When Zr2MoN3 in P-3m1 is calculated with PBEsol, the near-Fermi-level density of states (DOS, window half-width ≈ 0.2 eV) is 0.490 states/eV per atom.
When CuIn2 in P-3m1 (at 1 GPa) is calculated with RPBE, the near-Fermi-level density of states (DOS, window half-width ≈ 0.2 eV) is 0.352 states/eV per atom and the avg. Fermi velocity vF is 10.67 10⁵ m/s.
We ran HSE06@PBE on zircon-type ZrSiO4 (biaxially strained by +3% in the (100) plane) and found that its theoretical direct band gap is 6.792 eV.
When IrCoPdSi6 in P3m1 (at 4.5 GPa) is calculated with PBEsol, the lattice parameter along the a axis is 3.903 Å, the lattice parameter c is 9.616 Å, the D_calc is 6.885 g/cm³, the ⟨dNN⟩ is 2.338 Å and the average Pd-site bond length (8 nearest neighbors) is 2.445 Å.
We ran PBEsol on a free-standing 2D crystal of vanadium disulfide (uniaxially strained in-plane by +3%, normal to a shortest lattice vector) and found that its spin polarization near the Fermi level is -15.83 %, its largest local magnetic moment (spin contribution) is 0.718 Bohr magnetons, its strain energy is 7.282 meV/atom and its uniaxial stress (tension positive) is 2.806 N/m.
We ran MACE-MPA-0 (machine-learned potential) on PbHgSe2 in R-3m and found that its mean atomic volume is 26.9 Å^3/atom.
We ran MEAM (force field) on MnFeNi2 in Pmmm and found that its mean atomic volume is 11.6 Å^3/atom.
When molybdenum phosphide in P-6m2, no. 187 (biaxially strained by -2.4% in the (0001) plane) is calculated with PBEsol, the near-Fermi-level density of states (DOS, window half-width ≈ 0.2 eV) is 0.348 states/eV per atom, the avg. Fermi velocity vF is 6.850 10⁵ m/s, the strain energy is 21.11 meV/atom and the avg. in-plane stress (+ = tension) is -10.07 GPa.
We ran MACE-MPA-0 (machine-learned potential) on HfNbO6Pb2 in P4mm, no. 99 and found that its incompressibility is 110 GPa.
In experiments on In0.5Ga0.5N (alloy, wurtzite, P63mc), the band gap is 1.75 eV (film, 295 K, optical absorption). When GaInN2 in P3m1, no. 156 is calculated with HSE06, the theoretical direct band gap is 1.433 eV.
When Ge5Si4Sn in I-4m2, no. 119 (biaxially strained by -1.2% in the (001) plane) is calculated with PBE, the lattice parameter along the a axis is 3.993 Å, the lattice parameter c is 28.87 Å, the D_calc is 4.288 g/cm³, the ⟨dNN⟩ is 2.445 Å, the shortest bond length from Ge to its first coordination sphere is 2.421 Å and the largest Ge–ligand distance in the first coordination shell is 2.606 Å.
Experimentally, CuBiS2 (Pnma) has a band gap of 1.65 eV. We ran HSE06+D3(BJ) on CuBiS2 in Pnma and found that its theoretical direct band gap is 1.412 eV.
We ran LDA on In2Ni in Fm-3m, no. 225 and found that its mean atomic volume is 18.4 Å^3/atom.
We ran GFN1-xTB (tight binding) on wurtzite GeSi in P63mc, no. 186 and found that its mean atomic volume is 23.2 Å^3/atom.
We ran GW (G₀W₀@PBE) on Al4As3P in R3m, no. 160 (biaxially strained by +3% in the (0001) plane) (remark: doubtful: the k-mesh, or the interpolation on it, may be too coarse) and found that its theoretical direct band gap is 2.201 eV.
Measurements on Cu (Fm-3m) find a C44 of 75 GPa (cubic, single crystal, 298 K), a Poisson's ratio of 0.34 (isotropic), a longitudinal speed of sound of 5.01 km/s (approximate), a transverse speed of sound of 2325 m/s (293 K) and a Debye temperature of 347 K (compiled low-temperature limit). When fcc copper is calculated with PBE+D3(BJ), the C44 is 96.40 GPa, the Voigt-Reuss-Hill Poisson ratio ν_VRH is 0.335, the longitudinal acoustic velocity (polycrystalline average) is 5.158 km s⁻¹, the speed of sound (shear waves, polycrystal) is 2.569 km s⁻¹ and the Debye temperature derived from elastic moduli is 381.1 K.
When Ge2MgO5 in P-1, no. 2 is calculated with PBEsol, the formation energy from the elements is -2.05 eV/atom.
We ran PET-OMat-S (machine-learned potential) on N3Sc2Y in Immm, no. 71 (constrained to the Sc2InN3 lattice) (remark: without LO-TO splitting) and found that its highest-frequency Γ mode without LO–TO splitting is 560 cm-1.
We ran PBEsol on CoPtCu in P3m1 (+1.6% biaxial strain in the (0001) plane) and found that its mean atomic volume is 12.9 Å^3/atom.
When C5GeSi4 in R3m, no. 160 ((0001) in-plane biaxial strain of +3%, no out-of-plane cell relaxation) is calculated with PBE, the directionally averaged hole effective mass (harmonic mean) is 0.528 m_0, the strain energy is 31.66 meV/atom and the avg. in-plane stress (+ = tension) is 14.69 GPa.
We ran r²SCAN+rVV10 on B4LiSn2 in Amm2, no. 38 (remark: doubtful) and found that its near-Fermi-level density of states (DOS, window half-width ≈ 0.2 eV) is 0.292 states/eV per atom.
When CSiW2 in R-3m, no. 166 (external pressure of 4.5 GPa) is calculated with PBEsol, the near-Fermi-level density of states (DOS, window half-width ≈ 0.2 eV) is 0.545 states/eV per atom and the avg. Fermi velocity vF is 5.110 10⁵ m/s.
When HfO6Sr2Zr in P4/mmm, no. 123 (external pressure of 5 GPa) is calculated with PBEsol (remark: doubtful), the directionally averaged hole effective mass (harmonic mean) is 1.197 m_0.
When O9Pb3Ti2Zr in P4mm, no. 99 (-0.5% [001] uniaxial strain) is calculated with LDA, the electron band mass is 0.77 m_0.